At the PET-OMat-S (machine-learned potential) level, In2CS [R3m] shows a K0 of 62 GPa.
According to vdW-DF-cx, LiAlPI [R3m] (remark: doubtful) has a N(E) within ~0.2 eV of EF of 0.127 states/eV per atom.
According to PBE, the (110) surface of CoNiGeSi [P4mm] (film thickness 8.9 Å) has a WF of 4.8 eV.
According to r2SCAN+D3(BJ)-ATM, neutral V_Si (site 1 of 4) in HfZr2TiSi4 [Pm] (32-atom supercell, elemental reference states) has a formation energy of 2.9 eV.
At the r2SCAN level, neutral V_W in cubic tungstic oxide (calculated in a cell of 32 atoms) shows an average outward breathing displacement of the defect's nearest neighbours of 0.007 Å and a maximum host-atom displacement of 0.007 Å.
At the MACE-MPA-0 (machine-learned potential) level, CoVP2 [P63/mmc] shows a lowest zone-centre optic mode frequency (negative when imaginary) of 132.1 cm⁻¹.
According to PBEsol, TiCu6Ni [Pmm2] has a N(E) within ~0.4 eV of EF of 0.688 states/eV per atom.
At the PBE level, the (11-20) surface of Nb2CN [P3m1] (film thickness 8.3 Å) shows a mean nearest-neighbour (NN) spacing of 2.017 Å, a film thickness (nucleus to nucleus) of 6.759 Å and a separation of the closest pair of atoms of 1.972 Å.
According to MACE-MPA-0 (machine-learned potential), FeCoMn2 [F-43m] has an atomic volume of 11 Å³/atom.
According to PBEsol, RbKW2O6 [Fm-3m] (remark: doubtful: the cell and its end members may not have kept one structure) has an energy of mixing ΔE_mix (reference states: KWO3 and RbWO3, both in space group Pm-3m) of 1.865 meV atom⁻¹.
At the PBE level, the (11-20) surface of SnHfGe2 [R3m] (film thickness 8.7 Å) (remark: doubtful: the cells may differ in a second way, such as a distortion that only some of them made, so their differences needn't come from the stated change) shows a N(E) within ~0.2 eV of EF of 0.609 states/eV per atom.
According to LDA, the (100) surface of GeTiO4 [Cmmm] (13.0 Å film) has an electron affinity (EA) of 6.5 eV.
At the r2SCAN+rVV10 level, the (001) surface of α-Sr2VO4 [I4/mmm] (film thickness 6.3 Å) shows a net spin moment of 0.1 μ_B/atom.
According to PBEsol, CrCS [Pmn2_1] has a unit-cell edge length a of 2.889 Å, a b of 5.219 Å, a lattice parameter c of 4.272 Å, a density ρ of 4.954 g/cm³, a mean nearest-neighbour (NN) spacing of 1.801 Å and a separation of the closest pair of atoms of 1.719 Å.
According to PBEsol, 2H-ScCuO2 has an E_form of -2.4 eV per atom.
In the lab, TiO2 (anatase, I41/amd) shows an electron affinity of 3.9 eV. At the PBE level, the (110) surface of anatase titania (film thickness 4.0 Å) shows an electron affinity (EA) of 4.1 eV.
At the PET-OMat-S (machine-learned potential) level, HfNbN2 [P-3m1] shows a lowest zone-centre optic mode frequency (negative when imaginary) of 96.08 cm⁻¹.
At the r2SCAN level, the (110) surface of BN [F-43m] (6.4 Å film) shows a γ_surf of 3.0 J/m^2.
According to LDA, Ta3TiSi8 [C222] has a N(E) within ~0.4 eV of EF of 0.311 states/eV per atom.
At the PET-OMAD-S (machine-learned potential) level, neutral Lu_Ru (site 1 of 2) in LuRu3C [Cmmm] (biaxially strained by +2.4% in the (110) plane (ordered-cell indices), supercell of 30 atoms, chemical potentials of the pure elements) shows a formation energy of -0.4 eV.
According to PBE, the (001) surface of rock-salt ScN [Fm-3m] (11.3 Å film) has a mean nearest-neighbour (NN) spacing of 2.204 Å, a film thickness (nucleus to nucleus) of 8.918 Å and a separation of the closest pair of atoms of 2.182 Å.
At the HSE03 level, a (0001) thin film of Rb3Bi (approx. thickness 12 Å, Cs instead of the outermost Rb) shows an ionization potential of 2.1 eV.
At the r2SCAN level, Cd_In in Ir3In [Pm-3m] (1-in-8 replacement) shows a N(E) within ~0.4 eV of EF of 0.939 states/eV per atom.
Measurements on FeNi (P4/mmm) find a volume of 11.49 Å³/atom (diffraction). According to SevenNet-l3i5 (machine-learned potential), FeNi [R-3m] has an atomic volume of 11 Å³/atom.